Simulation summary

With r2SCAN+rVV10, we obtain for La6IrBr11 (space group C2/m) a volume of 31.4 Å³/atom. With r2SCAN, we obtain for titanium silicide (Ti2Si) (space group No. 194) a volume of 15.0 Å³/atom. With r2SCAN+rVV10, we obtain for Ta3TeI7 (space group P63mc) a volume of 32.1 Å³/atom. Calculations on nickel tin boride (Ni5SnB) (space group No. 123) with r2SCAN yield a volume of 11.2 Å³/atom. Calculations on Pd13Ag3 (space group Amm2) with r2SCAN yield a volume of 15.3 Å³/atom. With r2SCAN, we obtain for K2Na2P4O12·2H2O (space group No. 2) a volume of 12.8 Å³/atom. As measured, K2Na2P4O12·2H2O (P-1) has a volume of 12.99 Å³/atom (diffraction). Calculations on PtRhTe2 (space group R3m) with r2SCAN+rVV10 yield a volume of 22.5 Å³/atom. Calculations on intermetallic Sr2Pd5Ga4 (space group No. 69) with r2SCAN yield a volume of 19.7 Å³/atom. With r2SCAN+rVV10, we obtain for C6Te2F12 (space group P21/c) a volume of 13.7 Å³/atom. Calculations on Cs4ICl3 (space group Cmmm) with r2SCAN+rVV10 yield a volume of 45.2 Å³/atom. Calculations on CaLaAgGe (space group F-43m) with r2SCAN yield a volume of 25.7 Å³/atom. Calculations on bismuth vanadium oxide (Bi4V2O11) (space group No. 1) with r2SCAN+rVV10 yield a volume of 16.9 Å³/atom.